DFT results

According to optB88-vdW, Ag5Cu2Al5 in P3m1, No. 156 (+1.5% shear deformation between [1-100] and [11-20]) has a τ of 0.160 GPa.
According to DFT (r2SCAN), Fe4Co3Mn in Cmmm, No. 65 has a net magnetization of 2.49 μB per atom.
According to rev-vdW-DF2, Sn8S3Se3Te2 in Pm, No. 6 (using the Ge8S3Se3Te2 cell parameters) has an electronic density of states near the Fermi level (within about 0.4 eV) of 0.105 states/eV per atom.
According to HSE06@PBE, Na4RuIrO6 in C2 (+1.5% uniaxial strain along [100]) has a net magnetization of 0.25 μB per atom.
At the DFT (PBE) level, K2AgAlCl6 in Fm-3m, No. 225 (+1.6% (001) biaxial strain, out-of-plane dimension fixed) shows a theoretical lowest direct bandgap of 2.137 eV.
At the DFT (r2SCAN) level, VReS2Te2 in P-6m2 (+3% biaxial strain in the (0001) plane) shows an electronic density of states near the Fermi level (within about 0.2 eV) of 0.695 states/eV per atom.
At the TPSS level, Ni3Cu3Sn2 in Pmm2 (+1% biaxial strain in the (001) plane, other dimensions held) shows an electronic density of states near the Fermi level (within about 0.2 eV) of 0.549 states/eV per atom.
At the DFT (PBEsol) level, L12 LuAl3 in Pm-3m (+2% biaxial strain in the (001) plane, other dimensions held) shows an electronic density of states near the Fermi level (within about 0.2 eV) of 0.364 states/eV per atom, a strain energy per atom of 8.616 meV per atom and a direction-averaged in-plane stress σip (positive for tension) of 3.800 GPa.
At the DFT (PBE) level, CuMnSb in I-4m2 shows a volume of 18.8 A^3/atom.
Experiment gives InSb (F-43m) a volume of 33.85 Å³/atom (diffraction). At the PET-OMAD-S+D3(BJ) (machine-learned potential) level, wurtzite InSb in P63mc shows a volume of 33.3 A^3/atom.
At the DFT (PBE) level, a 2D form of ordered Bi2Te1.5Se1.5 (+0.75% in-plane biaxial strain) shows an average nearest-neighbor distance ⟨dNN⟩ of 2.985 Å, a vertical distance between the top and bottom atoms of 7.384 Å, a minimum first-shell distance around Se of 2.879 Å and a first-shell Se bond distance (max.) of 3.163 Å.
At the DFT (PBEsol) level, InI in Cmcm (+0.8% uniaxial strain along [010]) shows a harmonic mean of the directional hole effective masses of 0.192 mₑ, a strain energy per atom of 0.226 meV per atom and a uniaxial stress σ (positive in tension) of 0.265 GPa.